r2SCAN+rVV10 gives TlSe-type TlInTe2 a bulk modulus K of 27 GPa. In the lab, it shows a bulk modulus of 19.4 GPa (tetragonal TlSe-type (B37), powder, high-pressure synchrotron XRD).
r²SCAN gives Ni5Ge3 [R-3m] a bulk modulus K of 159 GPa.
r2SCAN+rVV10 gives Hg2ZnSe3 [Cc] a bulk modulus K of 58 GPa.
r2SCAN+U gives Cr2MoO6 [P-421m] a bulk modulus K of 237 GPa.
r2SCAN+rVV10 gives Rb2MgBr4 [I4/mmm] a bulk modulus K of 21 GPa.
r²SCAN predicts that Bi2O3 [Pa-3] has a bulk modulus K of 38 GPa. In experiments on Bi2O3 (alpha, monoclinic, P21/c), the bulk modulus is 85.4 GPa (powder, 300 K, high-pressure synchrotron XRD).
r²SCAN predicts that Lu15NiScTi7O40 [P1] has a bulk modulus K of 135 GPa.
r2SCAN+U gives MgWO4 [Cmcm] a bulk modulus K of 65 GPa. In experiments on MgWO4 (wolframite, P2/c), the bulk modulus is 160 GPa (powder, high-pressure x-ray diffraction).
r2SCAN+rVV10 predicts that Mg3WN4 [Pmn21] has a bulk modulus K of 132 GPa.
r²SCAN predicts that CrB-type NbB has a bulk modulus K of 273 GPa.
r2SCAN+U+rVV10 predicts that Mn13(As3O6)4(OH)14 [P-1] has a bulk modulus K of 26 GPa.
r²SCAN gives Pd2AuAl [P4/mbm] a bulk modulus K of 166 GPa.